Simulation summary

Compound & Symmetry & Case & Functional & Computed band gap [eV] & measured \\
\hline
Sn$_4$Zn$_2$Ba$_3$ & C2/m, no. 12 & +1% biaxial strain in the (001) plane & r²SCAN & 0.00 & - \\
Sc4ZrAg & P4/mmm & - & rev-vdW-DF2 & 0.00 & - \\
InKO$_2$ & R$\bar{3}$m, no. 166 & - & HSE06 & 2.05 & - \\
cubic perovskite NiTlF$_3$ & - & +1% biaxial strain in the (110) plane & HSE06 & 4.40 & - \\
CoNiAlSi2 & P21/m & - & PBEsol & 0.00 & - \\
mercuric telluride & P3$_2$21, no. 154 & - & GW (G0W0@PBE) & 0.94 & HgTe (F-43m): band gap 0.0 eV (300 K) \\
MgCd3SeTe3 & P3m1 & -2.4% biaxial strain in the (0001) plane & HSEsol & 1.23 & - \\
Ta$_2$Bi$_2$PbO$_9$ & I4/mmm, no. 139 & on the lattice of BaBi2Ta2O9 & HSE06 & 2.95 & - \\
orpiment (As2S3) & P21/c & +2% biaxial strain in the (010) plane & r2SCAN0 & 3.66 & unstrained As2S3 (monoclinic alpha (orpiment), P21/c): band gap 2.7 eV (optical absorption) \\
Sn$_2$FeMn$_3$F$_{12}$ & C2, no. 5 & - & PBE0 & 4.18 & - \\
Ga$_3$PAsSb & P3m1, no. 156 & - & HSEsol & 0.23 & - \\
CaGeO3 wollastonite & P-1 & +2.4% biaxial strain in the (001) plane & HSE06 & 5.19 & - \\